First-principles data

Pd2AuZn3 (P4/mmm) (+1.5% equibiaxial strain in (001)) was studied in DFT (PBEsol), where its mean atomic volume equals 14.3 A^3/atom.

Within evGW0@PBEsol, GeSiC2 (P-4m2) (pressure: 2 GPa) is found to have a calculated direct band gap of 2.680 eV.

Within HSE03, Mn2CoSn (F-43m) (+1.2% uniaxial deformation along [111]) is found to have an electronic DOS in a window of about ±0.2 eV centered on the Fermi energy of 0.523 states/eV per atom, a spin polarization near EF of -49.94 %, a maximum site-projected spin moment of 4.045 μB, a strain-induced change in total energy of 1.095 meV per atom and a uniaxial stress σ (positive in tension) of 1.601 GPa.

PbCdTe2 (Pmc21) was studied in DFT (PBEsol), where its lowest q = 0 optical phonon frequency ν_opt (minus sign if imaginary) equals 12.00 cm^-1, its relative permittivity εr (electronic contribution, averaged over directions) equals 9.694 and its static refractive index n(0) averaged over directions equals 3.113.

SnGe4Se4Te (R3m) (+1.5% equibiaxial strain in (0001)) was studied in DFT (PBEsol), where its mean atomic volume equals 23.9 A^3/atom.

Within DFT (r2SCAN), GaAlB2Sb4 (Cm) is found to have a formation energy of 0.16 eV per atom.

VRh3 (R-3m) was studied in MS-PBEl, where its mean atomic volume equals 13.4 A^3/atom. When VRh3 (Pm-3m) is measured, the volume is 13.55 Å³/atom (diffraction).

Within r2SCAN+D3(BJ)-ATM, CaSr3S4 (P4/mmm) (+1.5% equibiaxial strain in (100)) is found to have a strain-induced change in total energy of 4.126 meV per atom and an average in-plane stress (σxx + σyy)/2 (tensile > 0) of 1.649 GPa.

Within DFT (PBEsol), CaCu2GaSi (I4mm) is found to have a second-order elastic constant C33 of 143.4 GPa, a second-order elastic constant C44 of 35.44 GPa, a Drude ħω_p (rms average over x, y and z) of 6.149 eV, a Drude plasma frequency for light polarized in the basal plane of 5.650 eV, a c-axis Drude plasma frequency of 7.043 eV and an orientation-averaged ρλ product of 10.57 10⁻¹⁶ Ω m².

KAlSiO4 (I-4) (+3.6% equibiaxial strain in (110)) was studied in DFT (r2SCAN), where its strain-induced change in total energy equals 13.20 meV per atom and its average in-plane stress (σxx + σyy)/2 (tensile > 0) equals 3.688 GPa.

ZnCd2Se3 (P3m1) (-2% uniaxial deformation along [0001]) was studied in PBEsol+U, where its strain-induced change in total energy equals 2.363 meV per atom and its uniaxial stress σ (positive in tension) equals -1.413 GPa.

Within r2SCAN+D4, AgGaSe2O8 (C2/m) (remark: without LO-TO splitting) is found to have an ω_max(Γ) of 965 cm^-1.

Ba2Zn3Si (P-6m2) was studied in hybrid DFT (HSE06), where its electronic DOS in a window of about ±0.2 eV centered on the Fermi energy equals 0.448 states/eV per atom.

Within DFT (LDA), Ag2AlAsS4 (P1) (+2.4% equibiaxial strain in (001)) is found to have a calculated direct band gap of 1.262 eV.

Y2ScInN4 (Cmmm) (-2.4% equibiaxial strain in (001)) was studied in DFT (r2SCAN), where its mean atomic volume equals 13.0 A^3/atom.

TlCdBiCl6 (P312) was studied in DFT (PBEsol), where its formation energy equals -1.08 eV per atom.